Computed values

Within r2SCAN meta-GGA, dicalcium nitride (space group R-3m) is found to have a mean atomic volume of 24 Å³ per atom. In the lab, it shows a volume of 24.02 Å³/atom (298 K, diffraction).
RuCu (space group R-3m) was studied in DFT (PBEsol), where its mean atomic volume equals 13 Å³ per atom.
Al7GaTe3Se3S2 (space group Pm) was studied in r²SCAN+D3(BJ), where its mean atomic volume equals 26 Å³ per atom.
Al₃GaTe₃Se (space group Immm) was studied in r2SCAN meta-GGA, where its mean atomic volume equals 24 Å³ per atom.
indium nitride (space group F-43m) was studied in DFT (PBEsol), where its mean atomic volume equals 16 Å³ per atom. As measured, InN (P63mc) has a volume of 15.39 Å³/atom (diffraction).
HfTiN2 (space group P4/mmm) was studied in DFT (PBEsol), where its mean atomic volume equals 11 Å³ per atom.
ordered In₀.₅Ga₀.₅As (space group Pmc2₁) was studied in PET-MAD-S 1.6 (machine-learned potential), where its mean atomic volume equals 26 Å³ per atom.
Within DFT (PBE), beta-lead fluoride is found to have a mean atomic volume of 18 Å³ per atom. As measured, PbF2 (Fm-3m) has a volume of 17.38 Å³/atom (diffraction).
Within MACE-MPA-0 (machine-learned potential), Y4Hf2TiSnO14 (space group C2/m) is found to have a mean atomic volume of 13 Å³ per atom.
Within DFT (PBEsol), Hf2ZrTiWN5 (space group Imm2) is found to have a mean atomic volume of 11 Å³ per atom.
Within PET-OMat-S (machine-learned potential), Hf₂ZrTiN₄ (space group C2/m) is found to have a mean atomic volume of 11 Å³ per atom.
Y₃InGa₃AlN₈ (space group Pm) was studied in PET-MAD-S 1.6+D3(BJ) (machine-learned potential), where its mean atomic volume equals 14 Å³ per atom.
Zr3Au4Pb2 (space group P-62m) was studied in DFT (PBEsol), where its mean atomic volume equals 20 Å³ per atom.
NaSc₃HgSb₂As₂ (space group Cmm2) was studied in DFT (PBE), where its mean atomic volume equals 30 Å³ per atom.
barium nickel fluoride (space group Cmc2₁) was studied in DFT (PBEsol), where its mean atomic volume equals 14 Å³ per atom. Measurements on it find a volume of 14.59 Å³/atom (296 K, diffraction).
Within rev-vdW-DF2, CdI2-type germanium diiodide (space group P-3m1) is found to have a mean atomic volume of 36 Å³ per atom. In the lab, GeI2 (P-6m2) shows a volume of 32.94 Å³/atom (diffraction).
YScAlN₃ (space group P3m1) was studied in DFT (PBEsol), where its mean atomic volume equals 11 Å³ per atom.
Within SevenNet-l3i5 (machine-learned potential), Mg₄SnSiGe₂O₁₂ (space group P1) is found to have a mean atomic volume of 11 Å³ per atom.
silver chloride (space group F-43m) was studied in r2SCAN meta-GGA, where its mean atomic volume equals 27 Å³ per atom. In the lab, AgCl (Fm-3m) shows a volume of 21.33 Å³/atom (diffraction).
cubic rubidium hexaiodoplatinate was studied in DFT (PBEsol), where its mean atomic volume equals 38 Å³ per atom. In experiments on it, the volume is 39.20 Å³/atom (diffraction).
cubic SrSnO3 (space group Pm-3m) was studied in PBE+D3(BJ), where its mean atomic volume equals 14 Å³ per atom. When SrSnO3 (Pnma) is measured, the volume is 13.07 Å³/atom (diffraction).
Within PET-MAD-S 1.6 (machine-learned potential), cesium tellurium chloride (space group Fm-3m) is found to have a mean atomic volume of 33 Å³ per atom. In the lab, Cs2TeCl6 (Fm-3m) shows a volume of 31.69 Å³/atom (diffraction).
Within DFT (PBEsol), Li₂TaNbO₆ (space group C2) is found to have a mean atomic volume of 12 Å³ per atom.
RbAuIBr₂ (space group P-1) was studied in DFT (PBEsol), where its mean atomic volume equals 35 Å³ per atom.
Within r²SCAN+D3(BJ), wurtzite H₄NF is found to have a mean atomic volume of 10 Å³ per atom. Measurements on it find a volume of 10.17 Å³/atom (diffraction).
Within DFT (PBE), Ga3AsP2 (space group Cc) is found to have a mean atomic volume of 22 Å³ per atom.
Al₅InP₂As₃Sb (space group P1) was studied in DFT (PBE), where its mean atomic volume equals 24 Å³ per atom.
MoAl12 (space group Im-3) was studied in SevenNet-l3i5 (machine-learned potential), where its mean atomic volume equals 17 Å³ per atom.
Within rVV10, MgSnGe₄O₆ (space group Pmm2) is found to have a mean atomic volume of 16 Å³ per atom.
PbO-type iron telluride was studied in PBE+D3(BJ), where its mean atomic volume equals 20 Å³ per atom. In experiments on FeTe (P63/mmc), the volume is 17.67 Å³/atom (diffraction).
GaAlNAs (space group R3m) was studied in DFT (PBE), where its mean atomic volume equals 17 Å³ per atom.
WMo₅ (space group P2/m) was studied in DFT (PBEsol), where its mean atomic volume equals 15 Å³ per atom.